Computed values

crystal, symmetry, system, method, electronic density of states near the Fermi level (within about 0.4 eV) [states/eV per atom], maximum spin magnetic moment on a single atom [μB], expt.
MnNi2Sb, "P4/mmm, #123", using the MnNi2As cell parameters, SOGGA11, 0.714, 2.601, -
FeP, "I4/mmm, #139", -, LDA, 1.252, 1.214, "FeP (MnP-type orthorhombic, helimagnetic, Pnma): ordered moment 0.46 μB (for Fe, neutron diffraction)"